Computed values

With DFT-PBEsol, we obtain for BeTe in F-43m a volume of 22.1 Å3/atom. With HSE06@PBE, we obtain for the (010) face of BrCsI$_{5}$RbSi in Imm2, no. 44 (11.9 Å film) a theoretical E$_{gap}$ of 1.13 eV. With DFT-PBEsol, we obtain for the (010) face of MnW in Cmmm, no. 65 (10.7 Å film) a net spin moment of 0.64 μB/atom. Calculations on neutral $\mathrm{Li_{i}}$ in N$_{2}$O$_{3}$Ti$_{3}$ in Cmcm, no. 63 (48-atom cell, from the pure elements) with SevenNet-0+D3(BJ) (machine-learned potential) yield an E$_{f}$ of -1.77 eV. With rev-vdW-DF2, we obtain for GeBiSb3Te7 in P3m1 an elastic stiffness constant C$_{33}$ of 45.44 GPa and an elastic stiffness constant C$_{44}$ of 31.94 GPa. With DFT-PBEsol, we obtain for HNa in I4/mmm, no. 139 (under +0.5% of biaxial strain in the (001) plane) a lattice parameter a of 3.407 Å and a unit-cell parameter c of 4.757 Å. Calculations on $\mathrm{Ga_{Si}}$ (next to 4 Ge) in C$_{2}$GeSi$_{2}$Sn in P3m1, no. 156 (25% Ga) with DFT-PBEsol yield a N(E) within ~0.4 eV of E$_{F}$ of 0.161 states/eV per atom. In the lab, CdTe (cubic, F-43m) shows an electron affinity of 4.4 eV. With HSE06@PBE, we obtain for the (110) surface of zinc-blende CdTe in F-43m (4.7 Å film) a conduction band minimum below the vacuum level of 3.21 eV. Calculations on ClCuFH in R3m, no. 160 with PBE+D3(BJ) yield a theoretical E$_{gap}$ of 1.14 eV. Calculations on the (110) face of zinc-blende CHf in F$\bar{4}$3m, no. 216 (3.6 Å film) with DFT-HSE06 yield a theoretical E$_{gap}$ of 1.29 eV. Experiment gives Cu2MnSn (Fm-3m) a volume of 14.72 Å³/atom (diffraction). Calculations on Cu2MnSn in Ama2 with DFT-PBEsol (remark: not the ground state) yield a volume of 14.0 Å3/atom. Calculations on a 2D form of PtS$_{4}$Se$_{4}$SnV$_{2}$ with PW91 yield a N(E) within ~0.4 eV of E$_{F}$ of 0.525 states/eV per atom, a degree of spin polarisation around E$_{F}$ of 71.20 % and a maximum atom-resolved spin moment of 1.099 μ_B.